DFT results

MgNiScZn (space group F-43m, no. 216) / PET-OMat-S (machine-learned potential) / mean atomic volume 16.4 Å^3/atom
strontia (space group P6_3mc, no. 186) / rigid-ion Morse (force field) / mean atomic volume 22.9 Å^3/atom [observed: SrO (Fm-3m): volume 14.99 Å³/atom (diffraction)]